We ran DFT (PBE) on titanium orthosilicate (C2/m, no. 12) (+1.5% uniaxial strain along [010]) and found that its theoretical energy band gap is 2.46 eV.
We ran MACE-MPA-0 (machine-learned potential) on TiMn3O6 (R3, no. 146) (remark: without LO-TO splitting) and found that its highest optical phonon frequency at Γ is 593 1/cm.
We ran MACE-MPA-0 (machine-learned potential) on WMoCo6 (P-6m2) and found that its heat of formation is -0.06 eV atom⁻¹.
We ran optB88-vdW on WMoTe4 (Pmn2_1, no. 31) (+1% biaxial strain in the (001) plane) and found that its theoretical energy band gap is 0.00 eV.
When Sn2Ge5Si (P3m1, no. 156) is calculated with MS2, the volume is 25.4 Å³/atom.
We ran PET-MAD-S 1.6 (machine-learned potential) on Cs4BaBr6 (R-3c, no. 167) (+3.6% uniaxial strain along [11-20]) and found that its volume is 46.5 Å³/atom.
We ran PBE+U on Ba2ZrTiO6 (P4/mmm, no. 123) (+1% biaxial strain in the (100) plane) and found that its volume is 14.5 Å³/atom.
We ran r2SCAN meta-GGA on Li2IrCd (F-43m) (remark: without LO-TO splitting) and found that its highest optical phonon frequency at Γ is 372 1/cm.
We ran AM05 on barium stannate (Pm-3m, no. 221) (at 8 GPa) and found that its lowest zone-centre optic mode frequency (negative when imaginary) is 138.4 1/cm.
When AlBN2 (R3m, no. 160) is calculated with HSE06@PBE, the theoretical energy band gap is 4.49 eV.
We ran DFT (PBEsol) on NaScSe2O6 (Pnma, no. 62) and found that its direction-averaged hole mass m_h (harmonic mean) is 1.800 m_e.
When wurtzite boron nitride is calculated with revPBE+D3 (remark: without LO-TO splitting), the highest optical phonon frequency at Γ is 1126 1/cm. As measured, BN (hexagonal, AA' stacking, P63/mmc) has a highest zone-centre phonon of 1367 cm⁻¹ (infrared spectroscopy).
We ran DFT-LDA on GaInPSb (Pmm2, no. 25) and found that its volume is 26.2 Å³/atom.
We ran PET-OMAD-S (machine-learned potential) on HgMg2SeTe2 (I-4m2, no. 119) (on the lattice of HgCd2SeTe2) and found that its compression modulus is 35 GPa.
When Li2SnMoO6 (R-3, no. 148) is calculated with SevenNet-0 (machine-learned potential), the elastic constant C44 is 68.64 GPa.
When In2PAs (F-43m, no. 216) is calculated with MACE-MPA-0 (machine-learned potential), the v_L (polycrystal) is 4.320 km/s, the S-wave velocity of the polycrystalline material is 2.205 km/s and the Debye characteristic temperature from elastic data is 242.0 K.